Calculated properties

PET-OMat-S (machine-learned potential) predicts that Cd4SeSTe2 (Pm) (+2.4% biaxial strain in the (001) plane) has a strain energy per atom of 7.026 meV per atom and an avg. in-plane stress (+ = tension) of 1.447 GPa. LDA predicts that AgCoO₂ (silver cobalt oxide) (R3̄m) has a mean atomic volume of 10.1 Å³/atom. PET-OMat-S (machine-learned potential) predicts that Rb3ZnCl5 (I4/mcm) has a min. optical phonon freq. at Γ (imag. as negative) of 27.08 cm^-1. LDA predicts that ZnSn3O4 (P4mm) (remark: doubtful: it includes the strain energy of another functional's geometry) has a ΔEf of -1.42 eV per atom. r2SCAN gives ordered In₀.₂₅Ga₀.₂₅Al₀.₅N (Cm) ((001) biaxial strain, ε∥ = +2%, ε⊥ = 0) a calculated Eg^dir of 2.047 eV. Measurements on unstrained AlN (P63mc) find a volume of 10.43 Å³/atom (diffraction). MEAM (force field) predicts that wurtzite AlN (P63mc) (+1% uniaxial strain along [11-20]) has a mean atomic volume of 10.5 Å³/atom. PBE gives Na₄CoSn₂ (C2/m) a lattice parameter along the a axis of 9.078 Å, a b-axis length of 5.600 Å, a c of 14.42 Å and a conventional-cell β of 90.20 °. PBEsol gives rhombohedral bismuth ferrite (R3c) (at 2.5 GPa) a min. optical phonon freq. at Γ (imag. as negative) of 94.81 cm^-1. LDA predicts that PtTe (R3̄m) ((0001)-plane biaxial strain: +2%) has a density of states within about 0.2 eV of the Fermi energy of 0.502 states/eV per atom and an average electron speed at the Fermi level of 7.827 10⁵ m/s. MACE-MPA-0 (machine-learned potential) predicts that YSc₂In₂N₅ (Immm) ((100) biaxial strain, ε∥ = +2%, ε⊥ = 0) has a strain energy per atom of 12.47 meV per atom and an avg. in-plane stress (+ = tension) of 7.503 GPa. r2SCAN predicts that spinel Sn3N4 (Fd-3m) (at 6 GPa) (remark: doubtful) has a hole effective mass mh* harmonically averaged over directions of 0.805 m0. AM05 gives Cd₃PbSe₄ (Amm2) a min. optical phonon freq. at Γ (imag. as negative) of 17.15 cm^-1. PBEsol+D3(BJ) gives ordered In₀.₇₅Ga₀.₂₅Se (P3m1) (remark: doubtful: the gap is so narrow that the bands may be inverted) an electron band mass of 0.06 m0. LDA predicts that ZrTiMo2Si4 (Pmm2) (-1% uniaxial strain along [001]) has a density of states within about 0.2 eV of the Fermi energy of 0.599 states/eV per atom. r2SCAN+D3(BJ) gives CdIn₂SiO₆ (P6̄m2) a mean atomic volume of 12.5 Å³/atom. GLLB-SC gives ordered Cd₀.₅Zn₀.₅S₀.₅Se₀.₅ (Pmm2) ((001)-plane biaxial strain: -1.6%) a hole effective mass mh* harmonically averaged over directions of 0.322 m0. PBE predicts that CaHfO₃ (calcium hafnate) (Pm3̄m) (constrained to the CaTiO₃ lattice) has an electron band mass of 0.45 m0. PBEsol gives Ag₅In₃Sb₄ (Pmm2) ((001)-plane biaxial strain: -0.8%) a calculated VBM–CBM gap of 0.00 eV. PET-OMat-S (machine-learned potential) gives Li₄Fe₃CoO₈ (R3̄m) (+0.5% strain applied along the [0001] axis) a mean atomic volume of 9.1 Å³/atom. PET-OMat-S (machine-learned potential) gives Be₁₂Hf (I4/mmm) an elastic stiffness constant C44 of 123.6 GPa. PBEsol predicts that a sheet of TaSnS₃Se has a lattice parameter along the a axis of 3.554 Å, a b-axis length of 6.500 Å, a nearest-neighbor distance averaged over all atoms of 2.478 Å, a z_max − z_min of the atomic positions of 2.982 Å, a minimum first-shell distance around Ta of 2.355 Å and a d_max from Ta to its first coordination shell of 2.647 Å. r2SCAN predicts that Cs₄CdPb₃Br₁₂ (Im3̄m) ((001)-plane biaxial strain: +1.2%) has a strain energy per atom of 1.695 meV per atom and an avg. in-plane stress (+ = tension) of 0.621 GPa. PBE predicts that ordered SnS₀.₅Se₀.₅ (R3̄m) (constrained to the Pb₂SSe lattice) has a nearest-neighbor distance averaged over all atoms of 3.032 Å and an average nearest-neighbor distance at the 6-coordinate Sn site of 3.052 Å. PBEsol gives WMoTe4 (P21/m) (+3% uniaxial strain along [100]) a density of states within about 0.4 eV of the Fermi energy of 0.371 states/eV per atom.